Calculated properties

* CN5V6 [P-3m1]: PET-OMat-S (machine-learned potential) energy of formation -0.95 eV/atom
* AlN [F-43m], -3% uniaxial strain along [110]: LDA (remark: without LO-TO splitting) top optical phonon 694 cm-1; vs experimental value: AlN (F-43m): highest zone-centre phonon 646 cm⁻¹ (film, infrared spectroscopic ellipsometry)
* GeSi2 [P-3m1], at 0.5 GPa: B3PW91 computed smallest direct gap 2.400 eV
* CaCu2Sn [R-3m]: HSE06 (remark: without LO-TO splitting) top optical phonon 202 cm-1